potassium gadolinium iodide (K3GdI6) (C2, No. 5) | r²SCAN+rVV10 (remark: the magnetic order is undecided) | largest atomic moment 7.01 μB | magnetisation 0.18 T | lead of parallel spins over the best other order 0.0 meV per magnetic atom
Ta3N5 (Cmcm) | HSE06+D3 | energy of formation -1.14 eV per atom [expt.: formation enthalpy = -849.8 kJ/mol (powder, high-temperature oxide melt drop solution calorimetry)]
Fe8Co2Ga intermetallic (C2/m, No. 12) | DFT-r2SCAN | net moment 2.26 μB per atom
calcium magnesium manganese oxide (CaMg14MnO16) (P4/mmm, No. 123) | Boltzmann equation in r²SCAN+U (remark: without scattering by spins) | ratio of the best direction's lattice thermal conductivity to the worst's at 300 K by the Boltzmann equation in r2SCAN+U 1.04 | lattice thermal conductivity in its worst direction at 300 K by the Boltzmann equation in r2SCAN+U 18.75 W/(m K) | mean lattice thermal conductivity at 300 K by the Boltzmann equation in r2SCAN+U 19.02 W/(m K) | mean lattice thermal conductivity in r2SCAN+U at 300 K in grains of 20 nm 5.84 W/(m K)
pseudobrookite CoTi2O5, compare: mixture | PBEsol against the same mixture relaxed again | energy in PBEsol above the mixture of its competing phases 5 meV per atom
Zn2Ge2AsP3 (C2, No. 5), temperature: 300 | Boltzmann equation in PET-MAD, on a structure that the potential relaxed and DFT didn't | share of the lattice thermal conductivity that is tunnelling between modes at 300 K by the Boltzmann equation in a learned potential 0.00 % | share of the heat-carrying phonons' scattering that is by four-phonon collisions at 300 K by the Boltzmann equation in a learned potential 8.0 % | free path beyond which half of the heat is carried at 300 K by the Boltzmann equation in a learned potential 298.1 nm | lattice thermal conductivity along a at 300 K by the Boltzmann equation in a learned potential 27.44 W/(m K) | lattice thermal conductivity along b at 300 K by the Boltzmann equation in a learned potential 26.19 W/(m K) | lattice thermal conductivity along c at 300 K by the Boltzmann equation in a learned potential 28.59 W/(m K)
cubic antiperovskite Ca3SnO | Boltzmann equation in r²SCAN | ratio of the best direction's lattice thermal conductivity to the worst's at 300 K by the Boltzmann equation in r2SCAN 1.00 | lattice thermal conductivity in its worst direction at 300 K by the Boltzmann equation in r2SCAN 6.95 W/(m K) | mean width of the phonons, as a share of their frequency, in r2SCAN at 300 K 1.5 % | mean lattice thermal conductivity at 300 K by the Boltzmann equation in r2SCAN 6.95 W/(m K) [expt.: Ca3SnO (Pm-3m): thermal conductivity = 1.7 W/(m K) (polycrystal, doped, 290 K, four-contact measurement)]
barium scandium oxide (Ba2Sc2O5) (Pbam, No. 55) | PBE0, of the electrons alone, at long wavelengths | birefringence 0.019 | refractive index 1.959